First-principles data

At the WC level, HgS [No. 186] (initialized in form 1 of P63mc) (remark: doubtful: it includes the strain energy of another functional's geometry) shows a formation energy per atom of -0.20 eV/atom. In the lab, HgS (phase not stated) shows a formation enthalpy of -13.9 kcal/mol (298 K).
According to MACE-MPA-0 (machine-learned potential), Zr4Nb2N3 [No. 12] has a formation energy per atom of -1.14 eV/atom.
At the BLYP level, HfWTi2O8 [No. 65] (remark: doubtful: it includes the strain energy of another functional's geometry) shows a formation energy per atom of -2.98 eV/atom.
According to PBE, Hf2CSi [No. 25] has a formation energy per atom of -0.30 eV/atom.
According to PET-OMat-S (machine-learned potential), TaN [No. 187] has a formation energy per atom of -1.20 eV/atom. When TaN (phase not stated) is measured, the formation enthalpy is -58.2 kcal/mol (298 K).
According to PBEsol, NaMgAs [No. 129] has a formation energy per atom of -0.62 eV/atom.
According to PBE, Si2N2O [Cmc21] (remark: doubtful: it includes the strain energy of another functional's geometry) has a formation energy per atom of -1.63 eV/atom. In experiments on Si2N2O (Cmc21), the formation enthalpy is -888 kJ/mol (powder, 298.15 K, Knudsen-cell mass spectrometry).
At the PET-MAD-S 1.6 (machine-learned potential) level, ZrMoCN [No. 160] shows a formation energy per atom of -0.85 eV/atom.
At the PBEsol level, Sn3C2Ge [No. 156] shows a formation energy per atom of 0.73 eV/atom.
According to PBE, Y2TiAlO6 [No. 225] has a formation energy per atom of -3.03 eV/atom.
At the MACE-MPA-0 (machine-learned potential) level, LaMn2Ag3 [No. 191] shows a formation energy per atom of 0.08 eV/atom.
According to PBE, InGa5P6 [No. 8] has a formation energy per atom of -0.37 eV/atom.
According to LDA, ScGe2SbTe5 [P3m1] (remark: doubtful: it includes the strain energy of another functional's geometry) has a formation energy per atom of -0.39 eV/atom.
According to rev-vdW-DF2, CdPbO2 [No. 99] has a formation energy per atom of -1.03 eV/atom.
At the PET-OMat-S (machine-learned potential) level, Pd2GeSi [No. 11] shows a formation energy per atom of -0.49 eV/atom.
According to PBE+U, Gd2Os3Ga8Al2 [No. 127] has a formation energy per atom of -0.40 eV/atom.
At the LDA level, In3GaTeSe3 [No. 156] (remark: doubtful: it includes the strain energy of another functional's geometry) shows a formation energy per atom of -0.42 eV/atom.
According to PET-MAD-S 1.6 (machine-learned potential), Al2SbP [No. 187] (remark: doubtful: it includes the strain energy of another functional's geometry) has a formation energy per atom of 0.29 eV/atom.
According to PBE+D3(BJ), Rb2CaH2Cl2 [No. 123] has a formation energy per atom of -1.35 eV/atom.
According to PBE, Cs4GaNbBr12 [No. 166] has a formation energy per atom of -1.40 eV/atom.
According to PBE, AsNbS4 [No. 187] (remark: doubtful: it includes the strain energy of another functional's geometry) has a formation energy per atom of -0.36 eV/atom.
According to PBEsol, In4P3As [No. 166] has a formation energy per atom of -0.03 eV/atom.
According to LDA, Sr2HfSnO6 [No. 87] has a formation energy per atom of -3.24 eV/atom.
At the AM05 level, Ti2V2Mn2FeCo [No. 99] (remark: doubtful: it includes the strain energy of another functional's geometry) shows a formation energy per atom of -0.32 eV/atom.
According to r2SCAN+D3(BJ), CsInSe3 [No. 14] (remark: doubtful: it includes the strain energy of another functional's geometry) has a formation energy per atom of -0.88 eV/atom.
At the PBEsol level, VMoN2 [No. 187] shows a formation energy per atom of -0.82 eV/atom.
According to rSCAN, Ba3Y2O6 [No. 139] (remark: doubtful: it includes the strain energy of another functional's geometry) has a formation energy per atom of -3.25 eV/atom.
According to PBEsol+D3(BJ), Ga3As2Sb [No. 8] (remark: doubtful: it includes the strain energy of another functional's geometry) has a formation energy per atom of -0.18 eV/atom.
At the PET-OMat-S (machine-learned potential) level, Cu3NiSb3As5 [Pm] shows a formation energy per atom of 0.01 eV/atom.
At the PBEsol level, BiVO4 [No. 65] shows a formation energy per atom of -1.73 eV/atom.
According to PET-OMat-S (machine-learned potential), TaW4 [C2/m] has a formation energy per atom of -0.06 eV/atom.
According to r2SCAN, WFeB8 [No. 12] (remark: doubtful: it includes the strain energy of another functional's geometry) has a formation energy per atom of -0.07 eV/atom.